orthorhombic CdPtSi [Pnma] (cell parameters taken from MgPtSi) was studied in PBEsol, where its DOS near E_F (about ±0.4 eV) equals 0.319 states/eV per atom.
Within r²SCAN, rhombohedral W2CoIrSi2 [R-3m] (cell parameters taken from W2CoNiSi2) is found to have an average nearest-neighbour interatomic distance of 2.368 Å and a ⟨d⟩ from the Ir site to its 8 NNs of 2.465 Å.
Within PBEsol, tetragonal Pb3SnSe2Te2 [P4/mmm] (+1.5% uniaxial strain parallel to [110]) is found to have a computed bandgap energy of 0.0 eV.
BaSrInVO6 [F-43m] (on the lattice of BaSrCoVO6) was studied in r²SCAN, where its computed lowest direct band-gap energy E_dir equals 2.453 eV.
Within r²SCAN, monoclinic Bi2Ge2O7 [C2/m] is found to have an E_f of -1.6 eV/atom.
Within PBEsol+U, rhombohedral CaMnF6 [R-3] is found to have a mean atomic volume of 13 Å^3/atom.
Cu2ZnZrSe4 [I-42m] was studied in SevenNet-0 (machine-learned potential), where its K_0 equals 55 GPa.
tetragonal Sc6AlGaO [P4/nmm] was studied in PBEsol, where its mean atomic volume equals 18 Å^3/atom.
Within r²SCAN, cubic Lu3S4 [I-43d] (remark: doubtful: it includes the strain energy of another functional's geometry) is found to have an E_f of -2.1 eV/atom.
Within rev-vdW-DF2, rhombohedral ordered GaSe0.5S0.5 [R3m] ((0001)-plane biaxial strain: +2%, cell clamped out of plane) is found to have a m_e* of 0.13 m0.
rhombohedral SrBi2PbO6 [R3] was studied in LDA+U, where its m_h* (harmonic average over directions) equals 4.849 m0.
trigonal NbV5 [P-3m1] (+1% uniaxial strain parallel to [0001]) was studied in r²SCAN, where its DOS near E_F (about ±0.2 eV) equals 1.574 states/eV per atom, its elastic strain energy equals 0.626 meV atom⁻¹ and its longitudinal stress in uniaxial tension (+) or compression (−) equals 0.858 GPa.
trigonal LiCrTe2 [P-3m1] (parallel spin configuration) was studied in PBEsol, where its largest local spin magnetic moment μ_spin equals 3.017 Bohr magnetons. Measurements on LiCrTe2 (P-3m1) find an ordered moment of 2.36 μB (for Cr, 4 K, neutron powder diffraction).
rhombohedral CdAs2S4 [R-3m] was studied in rSCAN, where its m_e* equals 0.24 m0.
Sc5PdSi4 [P4/mmm] was studied in HSE12+SOC, where its computed bandgap energy equals 0.0 eV.
TiWCSi [R3m] was studied in MACE-MPA-0 (machine-learned potential) (remark: without LO-TO splitting), where its highest-frequency Γ mode without LO–TO splitting equals 564 cm-1.
GePtO4 [I41md] was studied in MACE-MPA-0 (machine-learned potential), where its K_0 equals 179 GPa.
Within HSE06, tetragonal CsCuC2 [P4/mmm] is found to have a strong-absorption onset (α = 10 μm⁻¹) of 3.547 eV, an optical reflectivity at a wavelength of 589 nm of 8.539 %, an index of refraction at 589 nm of 1.826, an optical constant k at λ = 589 nm of 0.000, an index of refraction at 193 nm of 1.442 and an optical constant k at λ = 193 nm of 0.287.
Within rVV10, rhombohedral Li7SbO6 [R3] (remark: doubtful: it includes the strain energy of another functional's geometry) is found to have an E_f of -2.0 eV/atom.
Within PBEsol, tetragonal SbGaO2Se [P4mm] is found to have an E_f of -1.2 eV/atom.
Within BLYP, monoclinic Ca2Sn4BiSb3 [Pm] (remark: doubtful: it includes the strain energy of another functional's geometry) is found to have an E_f of -0.1 eV/atom.
Hf8Ru3Au [P4/mmm] was studied in r²SCAN, where its elastic stiffness c44 equals 82.43 GPa, its Poisson's ratio (Voigt–Reuss–Hill average) equals 0.281, its isotropic aggregate V_P equals 4.266 km s⁻¹, its isotropic aggregate V_S equals 2.355 km s⁻¹ and its Debye temperature from elastic constants equals 293.2 K.
orthorhombic Y4Sb3S [Pmm2] ((100) plane strained biaxially by +1.5%) was studied in PBEsol, where its mean atomic volume equals 28 Å^3/atom.
rock-salt ZnTe [Fm-3m] was studied in vdW-DF-C09 (remark: doubtful: it includes the strain energy of another functional's geometry), where its relative energy E_rel (reference: P63/mmc structure) equals -67.58 meV atom⁻¹.
Within r²SCAN, orthorhombic In3SiSn4 [Cmmm] (remark: doubtful: the k-mesh, or the interpolation on it, may be too coarse) is found to have a DOS near E_F (about ±0.2 eV) of 0.419 states/eV per atom.
Within PBEsol, tetragonal CaPd2Sn2 [I4/mmm] is found to have a density of 7.285 g/cm³, an average nearest-neighbour interatomic distance of 2.795 Å, a length of lattice vector a of 4.559 Å, a c-axis length of 10.76 Å and a ⟨d⟩ from the Pd site to its 4 NNs of 2.615 Å.
hexagonal NaScTe2 [P6_3/mmc] was studied in HSE06, where its mean atomic volume equals 29 Å^3/atom.
Au5AgSb [P4/mmm] (-4.5% biaxial strain in the (100) plane) was studied in HSE06, where its DOS near E_F (about ±0.2 eV) equals 0.283 states/eV per atom.
tetragonal Ga2BiSb [P-4m2] (P-4m2-type order, 33% pairs of dissimilar atoms) was studied in r²SCAN, where its relative energy vs. the P-4m2 ordering with 17% heteroatomic pairs equals 0.621 meV atom⁻¹.
Within r²SCAN, trigonal Na2LiFeH6 [P-3m1] (parallel spin configuration) is found to have a computed bandgap energy of 0.0 eV.
rhombohedral Ge2MnTe4 [R-3m] was studied in vdW-DF-cx (remark: doubtful: it includes the strain energy of another functional's geometry), where its E_f equals -0.1 eV/atom.
rhombohedral La6IrO12 [R-3] ((0001) plane strained biaxially by +2%) was studied in SevenNet-l3i5+D3(BJ) (machine-learned potential), where its mean atomic volume equals 16 Å^3/atom.